DFT results

## rhombohedral Ga₂CS (R3m, #160)
r2SCAN results
calculated E_gap: 1.16 eV

## ullmannite NiSbS(001) slab, film thickness 8.8 Å
PBEsol results
calculated E_gap: 0.00 eV
experiment: bulk NiSbS (P213): band gap = 0 eV (metallic, no gap)

## Ti3O5 (Cmcm), (001) surface, 4.9 Å film
LDA results
calculated E_gap: 0.71 eV
experiment: bulk Ti3O5 (C2/m): band gap = 0.14 eV

## cubic Li₄Mg₄AsP₃ (P4̄3m, #215)
HSE06@PBE results
calculated E_gap: 2.00 eV